With GGA-PBE, we obtain for a (11-20)-oriented surface of CGe<sub>2</sub>Si (space group No. 156) (thickness t = 9.0 Å) (remark: doubtful) an average DOS within approximately ±0.2 eV of the Fermi level of 0.087 states/eV per atom.
With r²SCAN, we obtain for CaH<sub>8</sub>Mg<sub>3</sub> (space group No. 71) a mean atomic volume of 11.3 Å³ per atom.
With GGA-PBEsol, we obtain for GeN<sub>4</sub>Si<sub>2</sub> (space group No. 6) an a of 7.739 Å, a unit cell dimension b of 2.966 Å and a unit-cell edge length c of 7.768 Å.
Calculations on BaGe<sub>2</sub> (space group No. 70) with GGA-PBE yield a calculated bandgap energy of 0.00 eV. As measured, BaGe2 (orthorhombic, Pnma) has a band gap of 1.0 eV.
Calculations on the neutral Cd self-interstitial in Cd<sub>2</sub>S<sub>3</sub>SeZn<sub>2</sub> (space group No. 156) (32-atom cell, chemical potentials of the pure elements) with MACE-MPA-0 (machine-learned potential) yield an energy of formation of 1.63 eV.
Calculations on Sb<sub>3</sub>ScY<sub>2</sub> (space group No. 71) with MACE-MPA-0 (machine-learned potential) yield a bulk modulus B of 60 GPa.
With GGA-PBE, we obtain for a (0001)-oriented surface of Fe<sub>2</sub>Mn (space group No. 164) (thickness t = 9.7 Å) (remark: doubtful) a mean nearest-neighbor separation of 2.300 Å, a height difference between the highest and lowest nuclei in the film of 8.646 Å and a shortest nearest-neighbor distance of 2.172 Å.
With LDA, we obtain for the (100) surface of HgSO4 (space group Pmn21) (9.8 Å film) a surface energy γ of 0.48 J/m^2.
Calculations on a neutral C vacancy defect (next to 6 Ta) in C<sub>3</sub>Ta<sub>2</sub>Ti (space group No. 164) (24-atom cell, chemical potentials of the pure elements) with PET-OMAD-S (machine-learned potential) yield an energy of formation of 0.69 eV.
With r2SCAN+D3(BJ), we obtain for Si substituting for Sb in paraelectric SbSI (space group Pnma) (1 in 8) a ΔE<sub>sub</sub> of 0.67 eV.
Calculations on a (0001)-oriented surface of beta-N<sub>4</sub>Si<sub>3</sub> (thickness t = 5.9 Å) with PBE0@PBE yield an electron affinity (EA) of 3.13 eV. Experimentally, N4Si3 (amorphous) has an electron affinity of 2.1 eV.
With PET-OMat-S (machine-learned potential), we obtain for the (110) surface of GdN (space group Fm-3m) (8.7 Å film) a surface energy γ of 1.76 J/m^2.
Calculations on a (100)-oriented surface of SeTe<sub>2</sub> (space group No. 5) (thickness t = 10.8 Å) with r²SCAN yield an electron affinity (EA) of 4.10 eV.
Calculations on CuPt-type AsGa<sub>2</sub>Sb with r2SCAN+SOC (remark: doubtful) yield an average DOS within approximately ±0.2 eV of the Fermi level of 0.012 states/eV per atom.
Calculations on a (111)-oriented surface of CdH<sub>2</sub> (space group No. 225) (thickness t = 14.6 Å) with GGA-PBE (remark: doubtful: the cells may differ in a second way, such as a distortion that only some of them made, so their differences needn't come from the stated change) yield a work function φ of 4.14 eV.
With HSE06@PBE, we obtain for a (10-10)-oriented surface of MgO<sub>6</sub>Zn<sub>5</sub> (space group No. 157) (thickness t = 14.8 Å) a calculated bandgap energy of 3.05 eV.
Calculations on As on the Te site (next to 1 Cd and 3 Hg) in CdHg<sub>2</sub>Te<sub>3</sub> (space group No. 156) (sublattice concentration 1/12) with GGA-PBEsol yield a calculated highest occupied to lowest unoccupied eigenvalue gap of 0.000 eV.
Calculations on Cl on the S site in Al<sub>2</sub>CuO<sub>2</sub>S<sub>2</sub> (space group No. 74) (sublattice concentration 1/8) with PET-OMat-S (machine-learned potential) yield a ΔE<sub>sub</sub> of -0.81 eV.
Calculations on a (11-20)-oriented surface of CdInO<sub>4</sub>Sc (space group No. 160) (thickness t = 3.4 Å) with LDA yield a mean nearest-neighbor separation of 2.020 Å, a height difference between the highest and lowest nuclei in the film of 2.546 Å and a shortest nearest-neighbor distance of 1.920 Å.
With MACE-MPA-0 (machine-learned potential), we obtain for HfO<sub>6</sub>SnSr<sub>2</sub> (space group No. 87) an enthalpy of formation of -2.98 eV atom⁻¹.
With optB88-vdW, we obtain for a (111)-oriented surface of vacancy-ordered double perovskite Cl<sub>6</sub>Cs<sub>2</sub>Hf (thickness t = 11.9 Å) an ionization potential (IP) of 7.04 eV.
With GGA-PBEsol, we obtain for rutile MoO<sub>2</sub> (space group No. 136) a mean atomic volume of 10.8 Å³ per atom. In the lab, it shows a volume of 11.02 Å³/atom (diffraction).
With r²SCAN, we obtain for a (0001)-oriented surface of InMo<sub>3</sub>Te<sub>3</sub> (space group No. 176) (thickness t = 11.5 Å) a surface energy γ of 0.81 J/m^2.
With LDA, we obtain for Sn on the Sb site in Al<sub>2</sub>AsSb (space group No. 115) (sublattice concentration 1/8) (remark: doubtful: it includes the strain energy of another functional's geometry) a ΔE<sub>sub</sub> of 1.31 eV.
Calculations on a (101)-oriented surface of LaMn<sub>2</sub>Si<sub>2</sub> (space group No. 139) (thickness t = 3.8 Å) with GGA-PBE yield a surface energy γ of 1.71 J/m^2.
With r2SCAN+rVV10, we obtain for an atomically thin sheet of Se<sub>4</sub>TaW an average DOS within approximately ±0.4 eV of the Fermi level of 0.446 states/eV per atom.
With GGA-PBEsol, we obtain for Sb on the As site in As<sub>2</sub>Pd (space group No. 205) (sublattice concentration 1/16) an average DOS within approximately ±0.4 eV of the Fermi level of 0.288 states/eV per atom.
Calculations on elpasolite CrCs<sub>2</sub>F<sub>6</sub>K with GGA-PBEsol yield a mean atomic volume of 17.9 Å³ per atom. Experimentally, it has a volume of 18.25 Å³/atom (diffraction).
With GGA-PBE, we obtain for In2GaP2As (space group Cm) (remark: doubtful: the gap is so narrow that the bands may be inverted) a reciprocal of the direction-averaged inverse hole effective mass of 0.053 m_e.
With GGA-PBEsol, we obtain for Mg<sub>4</sub>O<sub>5</sub>Zn (space group No. 71) an a of 2.989 Å, a unit cell dimension b of 4.221 Å, a unit-cell edge length c of 14.92 Å, a density ρ of 4.279 g/cc, a mean nearest-neighbor separation of 2.102 Å and an average distance from Zn to its 6 nearest neighbors of 2.130 Å.
Calculations on a neutral N vacancy defect in wurtzite GaN (supercell size: 36 atoms) with GGA-PBEsol (remark: doubtful) yield a net μ<sub>spin</sub> per cell of 0.411 Bohr magnetons and a maximum local spin moment of 0.026 Bohr magnetons.
With WC, we obtain for F substituting for O (site 4 of 4) in Re3MoO12 (space group P4/mmm) (1 in 24) (remark: doubtful: it includes the strain energy of another functional's geometry) a ΔE<sub>sub</sub> of -0.91 eV.